r²SCAN gives TiGeSi in C2/c a thermal expansion at 300 K (a) of 11.0 ppm/K, a thermal expansion at 300 K (b) of 13.1 ppm/K and a thermal expansion at 300 K (c) of 9.5 ppm/K.

r²SCAN predicts that Ba2Zr7O16 in R-3 has a thermal expansion at 300 K (a) of 7.6 ppm/K, a thermal expansion at 300 K (b) of 7.6 ppm/K and a thermal expansion at 300 K (c) of 7.1 ppm/K.

r²SCAN predicts that RuIr3O8 in Immm has a thermal expansion at 300 K (a) of 2.1 ppm/K, a thermal expansion at 300 K (b) of 4.7 ppm/K and a thermal expansion at 300 K (c) of 4.1 ppm/K.

As measured, SnO2 (P42/mnm) has a linear thermal expansion coefficient of 4 10⁻⁶/K (rutile, in the basal plane) and a linear thermal expansion coefficient of 3.92 10⁻⁶/K (cassiterite, single crystal, along c, 313 K). r²SCAN predicts that rutile SnO2 has a thermal expansion at 300 K (a) of 3.2 ppm/K, a thermal expansion at 300 K (b) of 3.2 ppm/K and a thermal expansion at 300 K (c) of 3.9 ppm/K.

r²SCAN gives UFe4Al8 in I4/mmm a thermal expansion at 300 K (a) of 10.8 ppm/K, a thermal expansion at 300 K (b) of 10.8 ppm/K and a thermal expansion at 300 K (c) of 11.3 ppm/K.

r²SCAN gives Sr2GaSbO6 in I4/m a thermal expansion at 300 K (a) of 14.9 ppm/K, a thermal expansion at 300 K (b) of 14.9 ppm/K and a thermal expansion at 300 K (c) of -0.8 ppm/K.

Measurements on MoS2 (P63/mmc) find a linear thermal expansion coefficient of 1.9 10⁻⁶/K (hexagonal, in the basal plane, 300 to 1000 K) and a linear thermal expansion coefficient of 8.65 10⁻⁶/K (hexagonal, along c, 300 to 1000 K). r2SCAN+rVV10 predicts that 2H-MoS2 in P63/mmc has a thermal expansion at 300 K (a) of 6.1 ppm/K, a thermal expansion at 300 K (b) of 6.1 ppm/K and a thermal expansion at 300 K (c) of 9.9 ppm/K.

r²SCAN gives Ta5N6 in P63/mcm a thermal expansion at 300 K (a) of 5.7 ppm/K, a thermal expansion at 300 K (b) of 5.7 ppm/K and a thermal expansion at 300 K (c) of 5.5 ppm/K.

Measurements on Nb2AlC (P63/mmc) find a linear thermal expansion coefficient of 8.8 10⁻⁶/K (powder, in the basal plane, 298 to 1073 K, high-temperature X-ray diffraction) and a linear thermal expansion coefficient of 6.8 10⁻⁶/K (211 MAX phase, along c, high-temperature diffraction). r²SCAN gives 211 MAX phase Nb2AlC a thermal expansion at 300 K (a) of 6.7 ppm/K, a thermal expansion at 300 K (b) of 6.7 ppm/K and a thermal expansion at 300 K (c) of 5.6 ppm/K.

r²SCAN predicts that Ta5Ge3 in I4/mcm has a thermal expansion at 300 K (a) of 5.3 ppm/K, a thermal expansion at 300 K (b) of 5.3 ppm/K and a thermal expansion at 300 K (c) of 12.2 ppm/K.

r2SCAN+U gives CaCrP2O7 in P-1 a thermal expansion at 300 K (a) of 9.7 ppm/K, a thermal expansion at 300 K (b) of 3.0 ppm/K and a thermal expansion at 300 K (c) of 16.5 ppm/K.

Measurements on HfO2 (P21/c) find a linear thermal expansion coefficient of 5.27 10⁻⁶/K (295 K, compiled room-temperature measurements). Measurements on HfO2 (phase not stated) find a linear thermal expansion coefficient of 5.85 10⁻⁶/K. r²SCAN gives OI-HfO2 a thermal expansion at 300 K (a) of 6.1 ppm/K, a thermal expansion at 300 K (b) of 6.1 ppm/K and a thermal expansion at 300 K (c) of 5.0 ppm/K.

r2SCAN+U gives Ba4Mn3O10 in Cmce a thermal expansion at 300 K (a) of 10.3 ppm/K, a thermal expansion at 300 K (b) of 15.0 ppm/K and a thermal expansion at 300 K (c) of 8.5 ppm/K.

r²SCAN gives Mg2Ge3O8 in C2/m a thermal expansion at 300 K (a) of 12.9 ppm/K, a thermal expansion at 300 K (b) of 7.9 ppm/K and a thermal expansion at 300 K (c) of 2.7 ppm/K.

r²SCAN gives ScRu2 in P63/mmc a thermal expansion at 300 K (a) of 14.3 ppm/K, a thermal expansion at 300 K (b) of 14.3 ppm/K and a thermal expansion at 300 K (c) of -4.9 ppm/K.

r²SCAN predicts that ordered Sc0.5Al0.5N in Pmc21 has a thermal expansion at 300 K (a) of 4.6 ppm/K, a thermal expansion at 300 K (b) of 3.0 ppm/K and a thermal expansion at 300 K (c) of 3.7 ppm/K.

r²SCAN gives Nb5Pd4P4 in I4/m a thermal expansion at 300 K (a) of 7.7 ppm/K, a thermal expansion at 300 K (b) of 7.7 ppm/K and a thermal expansion at 300 K (c) of 10.7 ppm/K.

r²SCAN predicts that Ba3W2O9 in R-3c has a thermal expansion at 300 K (a) of 14.2 ppm/K, a thermal expansion at 300 K (b) of 14.2 ppm/K and a thermal expansion at 300 K (c) of 28.0 ppm/K.

r2SCAN+rVV10 predicts that Ba5Bi3 in P63/mcm has a thermal expansion at 300 K (a) of 9.9 ppm/K, a thermal expansion at 300 K (b) of 9.9 ppm/K and a thermal expansion at 300 K (c) of 36.0 ppm/K.

r2SCAN+U gives ilmenite-type NiMnO3 in R-3 a thermal expansion at 300 K (a) of 6.1 ppm/K, a thermal expansion at 300 K (b) of 6.1 ppm/K and a thermal expansion at 300 K (c) of 8.9 ppm/K.

r²SCAN gives Zr5Te4 in I4/m a thermal expansion at 300 K (a) of 9.8 ppm/K, a thermal expansion at 300 K (b) of 9.8 ppm/K and a thermal expansion at 300 K (c) of 13.0 ppm/K.

r²SCAN gives Sc2Se2S in C2/m a thermal expansion at 300 K (a) of 13.1 ppm/K, a thermal expansion at 300 K (b) of 12.2 ppm/K and a thermal expansion at 300 K (c) of 12.3 ppm/K.

r²SCAN gives Zr2Al4C5 in R-3m a thermal expansion at 300 K (a) of 4.8 ppm/K, a thermal expansion at 300 K (b) of 4.8 ppm/K and a thermal expansion at 300 K (c) of 8.3 ppm/K.

r²SCAN gives Cr5Ge3 in I4/mcm a thermal expansion at 300 K (a) of 16.8 ppm/K, a thermal expansion at 300 K (b) of 16.8 ppm/K and a thermal expansion at 300 K (c) of 21.0 ppm/K.